{"formula": "monoclinic Sc2TeSe2", "sg": "#5", "xc": "r2SCAN+rVV10", "volumetric mass density [g/cc]": 4.86, "energy relative to competing phases [meV atom⁻¹]": 18, "cohesive energy [eV atom⁻¹]": 5.05}
{"formula": "Mg5Zn2O7", "sg": "C2/m", "xc": "HSE06 hybrid DFT", "atomic volume [A^3/atom]": 9.4}
{"formula": "cubic Na24Cs5", "sg": "#217", "xc": "r2SCAN meta-GGA", "elastic shear modulus [GPa]": 2, "elastic modulus (E) [GPa]": 5}
{"formula": "orthorhombic GaCdON", "sg": "#29", "xc": "HSE06 hybrid DFT", "calculated E_g (direct) [eV]": 1.65}
{"formula": "orthorhombic Pt5Y3Se", "sg": "#59", "xc": "r2SCAN meta-GGA", "elongation of the Wulff shape": 1.03, "particle flatness (Wulff model)": 2.71, "fractional area of the dominant set of symmetry-equivalent faces on the Wulff polyhedron [%]": 57, "weighted surface energy of the Wulff shape [J m-2]": 0.77, "E_form (5 nm NP) [eV atom⁻¹]": -1.077, "equilibrium morphology sphericity": 0.76}
{"formula": "Mn6Co13", "sg": "R-3", "xc": "r2SCAN meta-GGA", "magnetization M [μ_B/atom]": 2.32}
{"formula": "orthorhombic BeZnMg2Te4", "sg": "#31", "xc": "r2SCAN meta-GGA", "volumetric mass density [g/cc]": 4.46, "energy relative to competing phases [meV atom⁻¹]": 34, "cohesive energy [eV atom⁻¹]": 2.97}
{"formula": "monoclinic Ti2La5O12", "sg": "#12", "xc": "r2SCAN meta-GGA", "elastic shear modulus [GPa]": 51, "elastic modulus (E) [GPa]": 136}
{"formula": "orthorhombic PdRb2Cs2Te2Cl2(110) slab", "sg": "#65", "xc": "r2SCAN+rVV10", "surface energy γ [J m-2]": 0.33}
{"formula": "orthorhombic Ga4Pt17Mg3", "sg": "#47", "xc": "r2SCAN meta-GGA", "elastic shear modulus [GPa]": 75, "elastic modulus (E) [GPa]": 202}
{"formula": "rhombohedral PaNaSb2", "sg": "#166", "xc": "r2SCAN+rVV10", "bulk modulus [GPa]": 35}
{"formula": "NiSe2O7", "sg": "P-1", "xc": "r2SCAN+U+rVV10", "atomic volume [A^3/atom]": 13.6}
{"formula": "orthorhombic CuMg4Y(110) slab", "sg": "#65", "xc": "r2SCAN meta-GGA", "remark": "on (110), nearest to Mg", "r2SCAN activation energy for H2 dissociation from the gas phase [eV]": 0.6, "r2SCAN transition-state energy for H2 dissociation [eV]": 0.60}
{"formula": "monoclinic GaSr3NaSbAsTe2", "sg": "#14", "xc": "r2SCAN+rVV10", "volumetric mass density [g/cc]": 4.70, "cohesive energy [eV atom⁻¹]": 3.63}
{"formula": "monoclinic Ba4Sr3O12", "sg": "#15", "xc": "HSE06 hybrid DFT", "E_form [eV atom⁻¹]": -2.03}
{"formula": "tetragonal ZrAg2Cl6", "sg": "#136", "xc": "HSE06 hybrid DFT", "calculated band gap E_g [eV]": 3.22}
{"formula": "monoclinic PdBa2Ge", "sg": "#11", "xc": "r2SCAN meta-GGA", "calculated band gap E_g [eV]": 0.00}
{"formula": "monoclinic Ti4Hf2GaBiO16", "sg": "#3", "xc": "G0W0 with spin-orbit coupling", "calculated band gap E_g [eV]": 3.30}
{"formula": "tetragonal SnGe2O6(101) slab", "sg": "#136", "xc": "r2SCAN+rVV10", "ionization potential (IP) [eV]": 8.22}
{"formula": "monoclinic Ga4Cu18Pt4Ir2Ni4C", "sg": "#10", "case": "ISPIN = 1", "xc": "r2SCAN+rVV10", "volumetric mass density [g/cc]": 11.80, "cohesive energy [eV atom⁻¹]": 4.75, "electronic density of states at the Fermi level N(E_F) [per eV per atom]": 0.351}
{"formula": "triclinic Sn8Zn7Cu15PbLiS32", "sg": "#1", "xc": "r2SCANh", "volumetric mass density [g/cc]": 4.60, "energy relative to competing phases [meV atom⁻¹]": 25}
{"formula": "rhombohedral aluminum sulfide(11-20) slab", "sg": "#160", "xc": "r2SCAN+rVV10", "ionization potential (IP) [eV]": 6.69}
{"formula": "monoclinic TaOI2", "sg": "#12", "xc": "r2SCAN+rVV10", "atomic volume [A^3/atom]": 26.9, "experiment": "volume 26.61 Å³/atom (293 K, diffraction)"}
{"formula": "Rb2Na", "sg": "P63/mmc", "case": "(10-12) surface", "xc": "r2SCAN+rVV10", "surface energy γ [J m-2]": 0.10}
{"formula": "cubic Al2HfLi(111) slab", "sg": "#225", "xc": "DFT (PBEsol)", "surface energy γ [J m-2]": 1.29}
{"formula": "rhombohedral Co13Mn8Sb8", "sg": "#160", "xc": "r2SCAN meta-GGA", "atomic volume [A^3/atom]": 14.1}
{"formula": "monoclinic LuMoP3O12(001) slab", "sg": "#14", "xc": "r2SCAN meta-GGA", "surface energy γ [J m-2]": 0.55}
{"formula": "CaPtTeO6", "sg": "P312", "xc": "r2SCAN+rVV10", "volumetric mass density [g/cc]": 6.56, "energy relative to competing phases [meV atom⁻¹]": -46, "cohesive energy [eV atom⁻¹]": 4.72}
{"formula": "orthorhombic Ta2HfC3", "sg": "#59", "xc": "r2SCAN meta-GGA", "atomic volume [A^3/atom]": 11.5}
{"formula": "monoclinic YNaCs2I6", "sg": "#14", "xc": "r2SCAN meta-GGA", "E_form [eV atom⁻¹]": -1.70}
{"formula": "orthorhombic Zr2ON2", "sg": "#70", "xc": "r2SCAN meta-GGA", "volumetric mass density [g/cc]": 5.36, "energy relative to competing phases [meV atom⁻¹]": 185, "cohesive energy [eV atom⁻¹]": 6.98}
{"formula": "trigonal SnCdI4", "sg": "#164", "xc": "r2SCAN+rVV10", "calculated E_g (direct) [eV]": 2.24}